Compound	Space group	Case	Theory	Remark	Result	experiment
MgB2I8	P-3m1	-	DFT-LDA	doubtful: it includes the strain energy of another functional's geometry	ΔEf -0.4 eV atom⁻¹	-
TiCoBi	F-43m, No. 216	fixed ZrCoBi cell	r2SCANh	-	magnetization M 0.0 Bohr magnetons per atom	-
CuAlCr4S8	F-43m, No. 216	-	DFT (PBE)	-	V/N 18 Å³ per atom	-
ordered Cd0.5Zn0.5Se0.5Te0.5	P3m1, No. 156	-3% [1-100] uniaxial strain	HSE06+D3(BJ)	-	calculated band gap 1.5 eV	-
Rb6BiAs	P4/mmm, No. 123	-	PBE+D3(BJ)	-	calculated band gap 0.2 eV	-
KScZr2O6	Amm2, No. 38	-	r2SCAN meta-GGA	-	harmonic average of the effective mass of holes over crystal directions 1.805 m₀	-
FeCo4	I4/mmm, No. 139	-2% [100] uniaxial strain	DFT (PBEsol)	-	V/N 10 Å³ per atom	-
BP2N	Pmm2, No. 25	-	DFT (PBE)	without LO-TO splitting	highest optical phonon frequency at Γ 708 1/cm	-
tetragonal SrTiO3	I4/mcm	-2% biaxial strain in the (001) plane	MACE-MPA-0+D3(BJ) (machine-learned potential)	without LO-TO splitting	highest optical phonon frequency at Γ 851 1/cm	unstrained SrTiO3 (cubic perovskite, Pm-3m): highest zone-centre phonon = 544 cm⁻¹ (single crystal, 300 K, infrared ellipsometry)
ordered Sn0.5Ge0.5	Imm2, No. 44	-	DFT-LDA	-	V/N 28 Å³ per atom	-
HfNiGeSi	Pm, No. 6	-2.4% biaxial strain parallel to (001)	DFT (PBEsol)	doubtful	energy relative to the unstrained structure 10.92 meV per atom	-
NbW3CrN5	P3m1, No. 156	under biaxial strain of -1.5% in the (0001) plane, other dimensions fixed	DFT (PBE)	-	average DOS within approximately ±0.2 eV of the Fermi level 0.558 states/eV per atom; spin polarization near the Fermi level 18.05 %; energy relative to the unstrained structure 11.73 meV per atom; mean biaxial stress (tension positive) -12.56 GPa	-